Simulation summary

Formula, Space group, Case, measured, Functional, Remark, Result
LaLuScAlO6, "R3, no. 146", -, -, WC, doubtful: it includes the strain energy of another functional's geometry, energy of formation -3.37 eV per atom
ordered Sn0.5Ge0.5Se, "R-3m, no. 166", -, -, HSE03, "doubtful: the step to a band edge, which was taken from another method's bands, may not hold here", calculated band gap 0.00 eV
LiAl2, "Fm-3m, no. 225", -, -, DFT-r2SCAN, -, density 1.920 g/cm³; mean distance to the nearest neighbour 2.576 Å; lattice constant a 5.950 Å; mean distance from the Li site to its 8 nearest neighbours 2.576 Å
Ba2MnFeO6, "P4/mmm, no. 123", -, -, revPBE, -, net moment 0.69 μB per atom
HfZr2TiO8, Pmm2, -, -, MACE-MPA-0 (machine-learned potential), -, energy of formation -3.35 eV per atom
Ti5TaAl2C4, P3m1, -, -, DFT-PBEsol, -, density of states within about 0.4 eV of the Fermi level 0.326 states/eV per atom
CdZn2Se3, "P3m1, no. 156", "ε_[11-20] = +1.5%, uniaxial", -, PBE0@PBE, -, calculated band gap 2.38 eV
ordered Sc0.5In0.5N, "R-3m, no. 166", -, -, DFT-PBE, -, lowest optical phonon at the zone centre (negative if imaginary) 121.0 cm⁻¹
TiNbMo2, "Fm-3m, no. 225", -, -, MACE-MPA-0 (machine-learned potential), -, lowest optical phonon at the zone centre (negative if imaginary) 160.1 cm⁻¹
ScBN2, R3m, -, -, DFT-PBEsol, -, hole mass (harmonic mean over directions) 2.605 m_e
TaVSe5, "Pm, no. 6", 2 GPa, -, DFT-PBEsol, -, volume 24.9 Å³ per atom
rhombohedral barium titanate, "R3m, no. 160", "ε_[1-100] = -3.6%, uniaxial", "unstrained BaTiO3 (tetragonal, P4mm): smallest direct gap 3.13 eV (single crystal, 298 K, from k^2 extrapolation, optical absorption edge)", DFT-PBE, -, calculated smallest direct gap 3.011 eV
Mo4SSe3Te4, "Pm, no. 6", -, -, r2SCAN+rVV10, -, volume 22.8 Å³ per atom
Hg11Ga4P4Cl16, C2/m, -2% uniaxial strain along [001], "unstrained Hg11Ga4P4Cl16 (C2/m): volume 29.07 Å³/atom (293 K, diffraction)", PET-OMAD-S (machine-learned potential), -, volume 29.5 Å³ per atom
MnFeP, P4/nmm, -, -, PET-OMat-S (machine-learned potential), -, elastic constant C44 83.46 GPa; highest zone-centre vibration of the computed cell 437.7 cm⁻¹
magnesium metagermanate (MgGeO3), "R-3, no. 148", at the lattice parameters of MgSiO3, -, DFT-r2SCAN, -, mean electron mass 0.41 electron masses
MgSiNi3, "Pm-3m, no. 221", -, -, revPBE, -, density of states within about 0.2 eV of the Fermi level 0.628 states/eV per atom
KLaZrTiO6, "I-4, no. 82", +1.5% isotropic strain within the (001) plane, -, PET-MAD-S 1.6 (machine-learned potential), -, "energy relative to the unstrained cell 5.206 meV/atom; mean in-plane stress, positive in tension 4.259 GPa"
Cu2SbBr, "P3m1, no. 156", -, -, DFT-PBEsol, doubtful, mean Fermi velocity 7.604 10⁵ m/s
octalithium plumbate (Li8PbO6), "R-3, no. 148", -, volume 9.24 Å³/atom (diffraction), WC, -, volume 9.4 Å³ per atom
InBN2, P3m1, at 4 GPa, -, GW (G0W0@PBE), -, calculated band gap 1.56 eV
Ba2HfPbO6, "P4/mmm, no. 123", -, -, MACE-MPA-0 (machine-learned potential), -, lowest optical phonon at the zone centre (negative if imaginary) 68.50 cm⁻¹
β-Zr2N2S, -, -, volume 14.47 Å³/atom (diffraction), DFT-PBEsol, -, volume 14.2 Å³ per atom
BaSrMg4Bi4, "P-3m1, no. 164", "uniaxial strain ∥ [1-100]: +2.4%, transverse dimensions constant", -, DFT-PBE, doubtful: the gap is so narrow that the bands may be inverted, hole mass (harmonic mean over directions) 0.068 m_e